DFT results

Ga6AsSb5 [C2], Si substituting for Ga (next to 4 Sb), 1 in 24; r2SCAN (remark: doubtful); ΔE_sub 1.24 eV
orthorhombic STe3Zn4 [Amm2], neutral Te on the Zn site (next to 1 S and 3 Te), 32-atom supercell, elemental reference states; PBEsol; energy of formation 2.50 eV
monoclinic Al3Ru5Ti2 [P2/m], (110)-oriented surface, 5.5-Å-thick slab; PBEsol+DMFT; largest screened d-shell local moment in the paramagnetic phase 0.171 μB; largest instantaneous d-electron local moment 1.549 μB; quasiparticle mass renormalisation 1.197
As2OS2 [P1]; LDA; electron effective mass 0.36 m_e
La2GeI2 [P-3m1], sheet, 1 layer; r²SCAN+D3(BJ); E_vac − E_CBM 4.41 eV
cubic Laves phase Cr2Ti, substitutional Sn impurity at the Ti site, substituted fraction x = 1/8; r2SCAN; unit-cell parameter a 6.840 Å; ⟨dNN⟩ (dopant site, 16-fold coordination) 2.886 Å; volume change per atom 0.748 %
rhombohedral Br2IK [R-3m], (11-20)-oriented surface, 7.9-Å-thick slab; PBEsol+D3(BJ); calculated band-gap energy 1.69 eV
rhombohedral RbS2Tb [R-3m], neutral Tb vacancy defect, periodic cell with 28 atoms; HLE17; cell spin magnetic moment 39 μB; maximum site-projected spin moment 5.507 μB
orthorhombic MnMo5Nb6 [Immm]; PBEsol; θD from the mean sound velocity 408.0 K
Zr3TiTe8 [C2/m], neutral Zr vacancy (site 1 of 2), 24-atom cell; LDA; average DOS within approximately ±0.4 eV of the Fermi level 0.554 states/eV per atom
monoclinic BiF5Ni [C2/c], substitutional Pb impurity at the Bi site, substituted fraction x = 1/4; r²SCAN+rVV10 (remark: not the ground state); cell spin magnetic moment 7 μB; maximum site-projected spin moment 1.704 μB
tetragonal Pd2Pt3 [I4/mmm], (110)-oriented surface, 5.8-Å-thick slab; r2SCAN; E_vac − EF 5.44 eV
Nb3Mo2Ru [Cmmm]; HSE06 (remark: doubtful: it includes the strain energy of another functional's geometry); ΔEf -0.30 eV atom⁻¹
monoclinic As2SSe2 [C2/m], substitutional Sb impurity at the As site (6-fold site), substituted fraction x = 1/12; rVV10; ΔE_sub -0.19 eV
orthorhombic Ba2CaF6 [Immm]; r²SCAN-L (remark: doubtful: it includes the strain energy of another functional's geometry); ΔEf -4.02 eV atom⁻¹
triclinic bismuth tantalate [P-1], substitutional Zn impurity at the Bi site (site 2 of 2), substituted fraction x = 1/4; HSE06; calculated largest gap near EF 3.467 eV; calculated HOMO-LUMO energy gap ΔEHL 0.427 eV; cell spin magnetic moment 1 μB; maximum site-projected spin moment 0.206 μB [experimental value: undoped BiTaO4 (P-1): band gap 2.77 eV (powder, UV-visible diffuse reflectance)]
monoclinic sodium yttrium pyrophosphate [P21], substitutional Ge impurity at the P site (site 1 of 2), substituted fraction x = 1/8; PBEsol; calculated largest gap near EF 4.984 eV; calculated HOMO-LUMO energy gap ΔEHL 0.000 eV
Pd2AuAl [P4/mmm], Cd substituting for Pd, 1 in 16; mBEEF (remark: doubtful: it includes the strain energy of another functional's geometry); ΔE_sub 1.32 eV
monoclinic BiSbSn2Te5 [Cm], (010)-oriented surface, 12.4-Å-thick slab; rSCAN (remark: doubtful: it includes the strain energy of another functional's geometry); surface energy σ 0.16 J/m^2
WC-type niobium nitride; r2SCAN; single-crystal elastic constant C33 809.9 GPa; single-crystal elastic constant C44 226.8 GPa; ν_VRH 0.222; longitudinal wave speed cL in a polycrystal 8.813 km/s; polycrystalline transverse sound velocity 5.269 km/s; θD from the mean sound velocity 783.9 K [experimental value: NbN (hexagonal epsilon-NbN, P63/mmc): Poisson's ratio 0.272 (ceramic, 300 K, ultrasonic interferometry), longitudinal speed of sound 8.77 km/s (ceramic, 300 K, ultrasonic interferometry), transverse speed of sound 4.91 km/s (ceramic, 300 K, ultrasonic interferometry), Debye temperature 738 K (ceramic, 300 K, from elastic constants, ultrasonic interferometry)]
tetragonal GaZn4Zr5 [P4/mmm], (110)-oriented surface, 6.5-Å-thick slab; LDA; E_vac − EF 4.06 eV
Cu6InO8 [Fm-3m], C substituting for O, 3.12% C; LDA; average DOS within approximately ±0.4 eV of the Fermi level 0.417 states/eV per atom
monoclinic ClCuSeTe [P21/c], 2D form, N = 3 layers; rVV10; calculated band-gap energy 0.76 eV
monoclinic Bi2ClInS4 [C2/m], (010)-oriented surface, 9.7-Å-thick slab; PBEsol; E_vac − E_CBM 4.45 eV
orthorhombic CuMnTe3Y [Cmcm], 2D form, layer number N = 1; HSE06 (remark: doubtful: it includes the strain energy of another functional's geometry); ΔEf -0.92 eV atom⁻¹
orthorhombic As3Cs2 [Fmmm], substitutional Pb impurity at the As site (site 2 of 2), substituted fraction x = 1/18; SevenNet-l3i5 (machine-learned potential); ΔE_sub 0.71 eV
tetragonal Al2GaInP4 [P-4m2], neutral Al vacancy defect (site 2 of 3), 32-atom supercell, elemental reference states; PBEsol; energy of formation 3.54 eV
half-Heusler RhSbZr, substitutional Pb impurity at the Sb site, Pb doping level: 25%; HSE06; calculated HOMO-LUMO energy gap ΔEHL 0.000 eV
rhombohedral Ge2SeTe [R3m], 2D form, N = 2 layers; vdW-DF-cx (remark: doubtful); E_vac − EF 3.43 eV
monoclinic Mo5Se8Te2 [Cm]; rVV10 (remark: doubtful); electron effective mass 0.66 m_e
orthorhombic antiperovskite Ba3GeO, (100)-oriented surface, 7.5-Å-thick slab; HSE06; calculated band-gap energy 0.31 eV [experimental value: bulk Ba3GeO (orthorhombic inverse perovskite, Pnma): band gap 0.58 eV (ceramic, 300 K, diffuse reflectance)]
triclinic Ni2SeTe2 [P-1], (010)-oriented surface, 10.6-Å-thick slab; HSE06; average DOS within approximately ±0.2 eV of the Fermi level 0.439 states/eV per atom